{"formula": "rhombohedral CrGeTe3", "sg": "R-3, #148", "case": "+1% biaxial strain in the (0001) plane", "experiment": "unstrained CrGeTe3 (R-3): volume = 27.36 Å³/atom (270 K, diffraction)", "xc": "SevenNet-l3i5+D3(BJ) (machine-learned potential)", "volume [Å³ per atom]": 27}
{"formula": "hexagonal MoS2Se2W", "sg": "P-6m2, #187", "case": "at 4 GPa", "xc": "PBE+D3(BJ)", "change in volume [%]": -5.760}